First-principles data

formula, space group, case, expt., functional, remark, result
Hf2ZnSi(010) surface, "P2_1/m, #11", 9.2 Å slab, -, HSE06, doubtful: it includes the strain energy of another functional's geometry, surface formation energy 2.2 J/m2
ScRhPtZn(110) surface, "F-43m, #216", 8.8 Å slab, -, PBEsol, -, work function φ 4.3 eV
VW3, "Fm-3m, #225", "neutral W(V), 32-atom cell, W-rich growth conditions", -, OFR2, doubtful: it includes the strain energy of another functional's geometry, defect formation energy -0.2 eV
Sn2PtS6, "R-3, #148", "two-dimensional crystal, 1-layer-thick film", -, HSE06+D3, -, nearest-neighbor distance averaged over all atoms 2.414 Å; height difference Δz between the highest and lowest atoms 2.758 Å; cell length a 6.228 Å
Cu2AlGaSe2Te2, C2, -, -, PET-OMat-S (machine-learned potential), -, mean atomic volume 25 Å³ per atom
beta-InSe, "P6_3/mmc, #194", -, "band gap = 1.34 eV (as the energy of the lowest free exciton, at 17 K, by optical absorption, on a single crystal)", LDA, -, theoretical widest band gap in the vicinity of the Fermi level 0.227 eV; theoretical occupied-unoccupied gap 0.227 eV
Ga2NP, Cm, "Cd substituting for Ga (site 1 of 6), 1 in 12", -, PBEsol, -, electronic density of states near the Fermi level (within about 0.4 eV) 0.095 states/eV per atom
Y3AlN, Cmcm, "(110) surface, 6.8 Å film", -, HSE06, -, electronic density of states near the Fermi level (within about 0.4 eV) 0.484 states/eV per atom